Co$_{3}$In$_{2}$Sn$_{2}$ (Immm) / DFT-r2SCAN / maximum local magnetic moment 1.02 μB / magnetisation μ$_{0M}$ 0.19 T / magnitude of the spin polarisation of the Fermi-level density of states 15 % / energetic preference for ferromagnetism over the lowest-lying alternative ordering 21 meV per magnetic atom
skutterudite CeP$_{12}$Ru$_{4}$ / DFT-r2SCAN (remark: the magnetic order is undecided) / maximum local magnetic moment 0.69 μB / magnetisation μ$_{0M}$ 0.00 T
cubic spinel Zn2GeO4 (Fd-3m) / DFT-r2SCAN / formation energy per atom -1.71 eV per atom
FeNdRu(011) slab (Imma) / DFT-r2SCAN / E$_{vac}$ − E$_{F}$ 2.86 eV
FeTi (Pm-3m) / the RPA on formation and cohesion (on r²SCAN's orbitals) (remark: from hcp Ti) / RPA formation energy -0.355 eV per atom; vs observed: formation enthalpy -45 kJ/mol (at 298 K, by solution calorimetry)
CoAlF5 (Immm) / PBE0 / mean atomic volume 11.7 Å³/atom
BO$_{3}$Y(310) slab (Cmcm) / DFT-r2SCAN / surface energy γ 0.91 J m⁻²
AgAlCd$_{2}$Se$_{4}$(101) slab (I-42m) / DFT-r2SCAN / ionization energy 5.78 eV